Calculated properties

compound, space group, method, result, lab value
hexagonal Mn₃SnGe₂ (manganese tin germanide), No. 191, PBEsol, ρ (I ∥ a) at 300 K 150 uOhm cm; resistivity ρc at T = 300 K 28 uOhm cm, -
hexagonal La₂Au₆Si₃ (lanthanum gold silicide), No. 189, PBEsol with spin–orbit coupling, ρ (I ∥ a) at 300 K 90 uOhm cm; resistivity ρc at T = 300 K 38 uOhm cm, -
hexagonal Y₃Mg₃PdGe₂ (yttrium magnesium palladium germanide), No. 189, r2SCAN, ρ (I ∥ a) at 300 K 91 uOhm cm; resistivity ρc at T = 300 K 21 uOhm cm, -
tetragonal Ca-Mg-Au compound CaMgAu₅, No. 119, r2SCAN, ρ (I ∥ a) at 300 K 16 uOhm cm; resistivity ρc at T = 300 K 19 uOhm cm, -
YPdAl, Pnma, r2SCAN, ρ (I ∥ a) at 300 K 32 uOhm cm; b-axis resistivity at 300 K 26 uOhm cm; resistivity ρc at T = 300 K 55 uOhm cm, -
Rh2GeAs, Pmc21, r2SCAN, ρ (I ∥ a) at 300 K 13 uOhm cm; b-axis resistivity at 300 K 32 uOhm cm; resistivity ρc at T = 300 K 46 uOhm cm, -
hexagonal ScTe (scandium telluride), No. 194, PBEsol with spin–orbit coupling, ρ (I ∥ a) at 300 K 58 uOhm cm; resistivity ρc at T = 300 K 110 uOhm cm, -
NiPt3, P4/mmm, PBEsol, ρ (I ∥ a) at 300 K 7.5 uOhm cm; resistivity ρc at T = 300 K 8.3 uOhm cm, -
hexagonal Sc₃Si₅ (scandium silicide), No. 189, r2SCAN, ρ (I ∥ a) at 300 K 40 uOhm cm; resistivity ρc at T = 300 K 44 uOhm cm, -
LaNi2AsN, Cmcm, r2SCAN, ρ (I ∥ a) at 300 K 36 uOhm cm; b-axis resistivity at 300 K 46 uOhm cm; resistivity ρc at T = 300 K 34 uOhm cm, "resistivity = 350 μΩ cm (polycrystal, 295 K, DC resistivity)"
hexagonal Zr-Ga-Bi compound Zr₆GaBi₂, No. 189, PBEsol with spin–orbit coupling, ρ (I ∥ a) at 300 K 110 uOhm cm; resistivity ρc at T = 300 K 23 uOhm cm, -
hexagonal Ir, No. 194, r2SCAN, ρ (I ∥ a) at 300 K 7.9 uOhm cm; resistivity ρc at T = 300 K 8.2 uOhm cm, "Ir (Fm-3m): resistivity = 5.3 μΩ cm (293 K); Ir (fcc, Fm-3m): resistivity = 5.1 μΩ cm (293 K)"
tetragonal Zr-Pd-Cu compound Zr₂Pd₃Cu, No. 99, r2SCAN, ρ (I ∥ a) at 300 K 9.8 uOhm cm; resistivity ρc at T = 300 K 16 uOhm cm, -
tetragonal Rh-Pd-Zn compound RhPd₄Zn₅, No. 123, r2SCAN, ρ (I ∥ a) at 300 K 6.0 uOhm cm; resistivity ρc at T = 300 K 7.6 uOhm cm, -
orthorhombic Ca-Pd-Pt compound Ca₂PdPt₂, No. 71, PBEsol with spin–orbit coupling, ρ (I ∥ a) at 300 K 15 uOhm cm; b-axis resistivity at 300 K 15 uOhm cm; resistivity ρc at T = 300 K 23 uOhm cm, -
orthorhombic V-Cu compound V₃Cu, No. 65, r2SCAN, ρ (I ∥ a) at 300 K 22 uOhm cm; b-axis resistivity at 300 K 25 uOhm cm; resistivity ρc at T = 300 K 32 uOhm cm, -
tetragonal CaPd₂Si₂ (calcium palladium silicide), No. 139, r2SCAN, ρ (I ∥ a) at 300 K 20 uOhm cm; resistivity ρc at T = 300 K 15 uOhm cm, -
hexagonal Sr-Pd compound SrPd₅, No. 191, r2SCAN, ρ (I ∥ a) at 300 K 23 uOhm cm; resistivity ρc at T = 300 K 17 uOhm cm, -
Sc5AsSe4, Immm, r2SCAN, ρ (I ∥ a) at 300 K 37 uOhm cm; b-axis resistivity at 300 K 37 uOhm cm; resistivity ρc at T = 300 K 35 uOhm cm, -
1T-PtTe₂, -, r2SCAN, ρ (I ∥ a) at 300 K 34 uOhm cm; resistivity ρc at T = 300 K 33 uOhm cm, -
hexagonal La₅Sb₃Br, No. 193, r2SCAN, ρ (I ∥ a) at 300 K 140 uOhm cm; resistivity ρc at T = 300 K 42 uOhm cm, -
tetragonal Ni-Cu-Zn compound NiCu₂Zn, No. 123, r2SCAN, ρ (I ∥ a) at 300 K 3.3 uOhm cm; resistivity ρc at T = 300 K 7.3 uOhm cm, -
tetragonal CuZrSiAs, No. 129, r2SCAN, ρ (I ∥ a) at 300 K 14 uOhm cm; resistivity ρc at T = 300 K 45 uOhm cm, -
tetragonal Ta₅Ge₃ (tantalum germanide), No. 140, r2SCAN, ρ (I ∥ a) at 300 K 32 uOhm cm; resistivity ρc at T = 300 K 35 uOhm cm, "resistivity = 159.9 μΩ cm (α, 298 K)"
Ba3GaGe3, Imm2, r2SCAN, ρ (I ∥ a) at 300 K 56 uOhm cm; b-axis resistivity at 300 K 210 uOhm cm; resistivity ρc at T = 300 K 1000 uOhm cm, -
orthorhombic Y₂AgS (yttrium silver sulfide), No. 63, r2SCAN, ρ (I ∥ a) at 300 K 31 uOhm cm; b-axis resistivity at 300 K 110 uOhm cm; resistivity ρc at T = 300 K 32 uOhm cm, -
CoTe2, P-3m1, r2SCAN, ρ (I ∥ a) at 300 K 22 uOhm cm; resistivity ρc at T = 300 K 52 uOhm cm, -
shandite-type In₂Ni₃S₂, -, r2SCAN, ρ (I ∥ a) at 300 K 21 uOhm cm; resistivity ρc at T = 300 K 47 uOhm cm, -
alpha-AuTi, -, r2SCAN, ρ (I ∥ a) at 300 K 13 uOhm cm; resistivity ρc at T = 300 K 32 uOhm cm, -
tetragonal Ta₂Ge (tantalum germanide), No. 140, r2SCAN, ρ (I ∥ a) at 300 K 70 uOhm cm; resistivity ρc at T = 300 K 41 uOhm cm, Ta2Ge (phase not stated): resistivity = 330 μΩ cm (298 K)
hexagonal Y-V-Ru compound Y₂VRu₃, No. 194, r2SCAN, ρ (I ∥ a) at 300 K 100 uOhm cm; resistivity ρc at T = 300 K 100 uOhm cm, -
hexagonal W-Ru compound WRu₃, No. 194, PBEsol with spin–orbit coupling, ρ (I ∥ a) at 300 K 34 uOhm cm; resistivity ρc at T = 300 K 17 uOhm cm, -